DFT results

grumiplucite (Bi2HgS4) (space group C2/m) / r²SCAN+D4 / V/N 25.6 Å³ per atom [expt.: volume = 25.32 Å³/atom (diffraction)]